Calculated properties

At the DFT-PBEsol level, the rubidium silver titanium selenide Rb₂Ag₂TiSe₄ in C222, orthorhombic (remark: without LO-TO splitting) shows a highest phonon wavenumber at q = 0 (without LO–TO splitting) of 323 1/cm.
At the DFT-r2SCAN level, Na₆OSe₂ in P-3m1, trigonal (remark: without LO-TO splitting) shows a highest phonon wavenumber at q = 0 (without LO–TO splitting) of 400 1/cm.
At the PET-MAD-S 1.6 (machine-learned potential) level, FrCs₄HBr₄ in I4/m, tetragonal (+3% uniaxial strain along [100], other dimensions held) (remark: without LO-TO splitting) shows a highest phonon wavenumber at q = 0 (without LO–TO splitting) of 380 1/cm.
According to DFT-r2SCAN, the cerium tin oxide CeSnO₄ in P4/mmm, tetragonal (-4.5% biaxial strain in the (001) plane, other dimensions held) (remark: without LO-TO splitting) has a highest phonon wavenumber at q = 0 (without LO–TO splitting) of 677 1/cm.
According to DFT-r2SCAN, Al3As2P in Imm2 (remark: without LO-TO splitting) has a highest phonon wavenumber at q = 0 (without LO–TO splitting) of 423 1/cm.
At the SG4 level, intermetallic TiAuZnSn in Pmmm, orthorhombic (remark: without LO-TO splitting) shows a highest phonon wavenumber at q = 0 (without LO–TO splitting) of 258 1/cm.
At the r2SCAN+D3(BJ) level, Zr₃SSe₅ in P3m1, trigonal (at 1 GPa) (remark: without LO-TO splitting) shows a highest phonon wavenumber at q = 0 (without LO–TO splitting) of 320 1/cm.
According to DFT (LDA), intermetallic Sc₇In in Fm-3m, cubic (remark: without LO-TO splitting) has a highest phonon wavenumber at q = 0 (without LO–TO splitting) of 230 1/cm.
According to rev-vdW-DF2, AlTe in R-3m (started as R-3m) (remark: without LO-TO splitting) has a highest phonon wavenumber at q = 0 (without LO–TO splitting) of 430 1/cm.
According to DFT-r2SCAN, Rb₃TaSe₂Po₂ in Fmm2, orthorhombic (remark: without LO-TO splitting) has a highest phonon wavenumber at q = 0 (without LO–TO splitting) of 282 1/cm.
At the DFT-PBEsol level, rhombohedral BaTiO₃ (remark: without LO-TO splitting) shows a highest phonon wavenumber at q = 0 (without LO–TO splitting) of 512 1/cm. When it is measured, the highest zone-centre phonon is 522 cm⁻¹ (single crystal, Raman scattering).
At the DFT-r2SCAN level, ScAlPAs in R3m, rhombohedral (+1% biaxial strain in the (11-20) plane) (remark: without LO-TO splitting) shows a highest phonon wavenumber at q = 0 (without LO–TO splitting) of 415 1/cm.
At the DFT-r2SCAN level, Rb2CdF2Cl2 in I4/mmm (at 1.5 GPa) (remark: without LO-TO splitting) shows a highest phonon wavenumber at q = 0 (without LO–TO splitting) of 349 1/cm.
According to DFT-PBEsol, Ti3Cu3SiGe2 in P-62m (remark: without LO-TO splitting) has a highest phonon wavenumber at q = 0 (without LO–TO splitting) of 390 1/cm.
At the PET-OMAD-S (machine-learned potential) level, the zirconium niobium arsenide ZrNbAs in I4/mmm, tetragonal (remark: without LO-TO splitting) shows a highest phonon wavenumber at q = 0 (without LO–TO splitting) of 253 1/cm.
According to MACE-MPA-0 (machine-learned potential), intermetallic Mg₃RhGa₂ in Immm, orthorhombic (+2% uniaxial strain along [100]) (remark: doubtful: it relaxed to a cell whose proportions differ from the given one's by over 8%; without LO-TO splitting) has a highest phonon wavenumber at q = 0 (without LO–TO splitting) of 267 1/cm.
According to DFT (LDA), ordered Zn₀.₅Cd₀.₂₅Hg₀.₂₅S₀.₇₅Se₀.₂₅ in Amm2, orthorhombic (remark: without LO-TO splitting) has a highest phonon wavenumber at q = 0 (without LO–TO splitting) of 321 1/cm.
At the PET-OMAD-S (machine-learned potential) level, the calcium aluminum silicide CaAl₂Si₂ in P6₃/mmc, hexagonal (remark: without LO-TO splitting) shows a highest phonon wavenumber at q = 0 (without LO–TO splitting) of 376 1/cm.
At the DFT-r2SCAN level, ordered CuIn₀.₅Ga₀.₅Se₀.₅Te₁.₅ in P1, triclinic (at 6 GPa) (remark: without LO-TO splitting) shows a highest phonon wavenumber at q = 0 (without LO–TO splitting) of 247 1/cm.
According to PET-MAD-S 1.6 (machine-learned potential), the niobium aluminum carbide Nb₂AlC in R-3m, rhombohedral (+1.5% biaxial strain in the (0001) plane) (remark: without LO-TO splitting) has a highest phonon wavenumber at q = 0 (without LO–TO splitting) of 618 1/cm.
According to DFT-PBEsol, intermetallic Pd₃AgCu₂ in P-3m1, trigonal (remark: without LO-TO splitting) has a highest phonon wavenumber at q = 0 (without LO–TO splitting) of 251 1/cm.
According to GFN1-xTB (tight binding), ordered In₀.₂Ga₀.₈P in I-4, tetragonal (remark: without LO-TO splitting) has a highest phonon wavenumber at q = 0 (without LO–TO splitting) of 349 1/cm.
According to DFT-HSE06, intermetallic Ta₇Pt in I4/mmm, tetragonal (-1.5% uniaxial strain along [100]) (remark: without LO-TO splitting) has a highest phonon wavenumber at q = 0 (without LO–TO splitting) of 197 1/cm.
According to DFT-r2SCAN, Be4Si3CN8 in C2 (-3.6% uniaxial strain along [001]) (remark: without LO-TO splitting) has a highest phonon wavenumber at q = 0 (without LO–TO splitting) of 1085 1/cm.